## N3 Zn1 in P2$_1$/c, no. 14, with the lattice vectors of HgN$_3$
vdW-DF-cx results
remark: doubtful: a control may not isolate what it is meant to, or may not be quite as described
calculated band gap: 2.2 eV

## ZnSiO$_3$ (zinc metasilicate) in Ibam, no. 72, uniaxially strained by +2% along [001], zero transverse strain
DFT (LDA) results
calculated band gap: 3.3 eV

## anatase (titanium(IV) oxide), biaxial ε$_∥$ = -2%, (001) plane
PBE0 results
calculated band gap: 4.7 eV
measured: unstrained TiO2 (anatase, I41/amd): band gap 3.2 eV (bulk value)

## Al4 C4 Si1 in P6$_3$mc, no. 186, uniaxial strain ε = -1% along [0001]
WC results
calculated band gap: 1.0 eV
measured: unstrained Al4 C4 Si1 (hexagonal wurtzite-type Al4 C4 Si1, P63mc): band gap 2.5 eV (phase modulated spectroscopic ellipsometry)

## Pb1 Se2 Zn1 in P4/mmm, no. 123
N12-SX results
calculated band gap: 0.0 eV

## Al4 As4 Ga3 In3 P6 in Cm, no. 8, with the lattice vectors of In$_3$Ga$_3$Al$_4$P$_6$Sb$_4$
hybrid DFT (HSE06) results
calculated band gap: 1.1 eV

## Cu1 Fe1 Ga2 in P4/mmm, no. 123, uniaxial strain ε = -2.4% along [001]
PBEsol+SOC results
calculated band gap: 0.0 eV

## Br8 Cd1 Cu4 Hg1 in Amm2, no. 38
optB88-vdW results
calculated band gap: 0.4 eV

## Sr3PbCu2O6 in P1, C2 order
DFT-PBEsol results
calculated band gap: 0.0 eV

## Be2 Cd3 Se4 Te1 in Imm2, no. 44
PBE0-1/3 results
calculated band gap: 2.8 eV

## Pb2 S1 Se5 Zn4 in P3m1, no. 156
B3PW91 results
calculated band gap: 1.5 eV

## Ni5 Pd1 Se2 Te6 in R3m, no. 160, at p = 1.5 GPa
DFT-PBEsol results
calculated band gap: 0.0 eV

## S6 Se2 V1 W3 in P3m1, no. 156, at p = 4 GPa
HSE03 results
calculated band gap: 0.0 eV

## Mn3 Pd1 Sn4 Y2 in P$\bar{4}$m2, no. 115
PBEsol+DMFT results
calculated band gap: 0.0 eV

## GaAl3P3As in Pm
hybrid DFT (HSE06) results
calculated band gap: 2.0 eV

## S3 Se1 W2 in P3m1, no. 156
MN15 results
calculated band gap: 2.7 eV

## L12 Fe$_3$Pt in Pm$\bar{3}$m, no. 221, biaxial ε$_∥$ = +0.5%, (111) plane
PBEsol+DMFT results
calculated band gap: 0.0 eV

## LaCo2SiN in Cmcm, on the lattice of LaMn2SiN
hybrid DFT (HSE06) results
calculated band gap: 0.0 eV

## Fe1 Hf2 Si2 in Immm, no. 71
hybrid DFT (HSE06) results
calculated band gap: 0.0 eV

## Ru1 Si1 Ti1 in Pnma, no. 62
hybrid DFT (HSE06) results
calculated band gap: 0.0 eV

## Co2 Fe1 Ni2 in R3m, no. 160, biaxial ε$_∥$ = -0.75%, (0001) plane
HSEsol results
calculated band gap: 0.0 eV

## Mg1 O12 Ta5 in C2, no. 5
SOGGA results
remark: doubtful: a missing or small moment may come from starting with too little spin, or none
calculated band gap: 0.0 eV

## Hf1 Sb1 V1 in I4/mmm, no. 139
rSCAN results
calculated band gap: 0.0 eV

## Zr2IrRh3 in R-3m
hybrid DFT (HSE06) results
calculated band gap: 0.0 eV

## LuLiO2 in P63/mmc
WC results
calculated band gap: 2.7 eV

## C14H14N4O6 in P-1, at 1 GPa
DD-RSH-CAM results
calculated band gap: 5.7 eV

## Pd1 Pt5 in P4/mmm, no. 123
hybrid DFT (HSE06) results
calculated band gap: 0.0 eV

## Bi1 Na1 O6 Sr1 Ti1 in F$\bar{4}$3m, no. 216
DD-r²SCANH results
calculated band gap: 3.0 eV

## Ir1 O6 Rh1 Sr1 in P$\bar{3}$1c, no. 163
DFT (r2SCAN) results
calculated band gap: 0.0 eV

## Ti3Co2PtSi3 in Cm, +3% uniaxial strain along [001], other dimensions held
DFT-PBEsol results
calculated band gap: 0.0 eV

## Al1 Br1 F2 in C2/m, no. 12
PBEsol+D3(BJ) results
calculated band gap: 4.3 eV

## D022 TaPd$_3$ in I4/mmm, no. 139, at p = 10 GPa
DFT (LDA) results
calculated band gap: 0.0 eV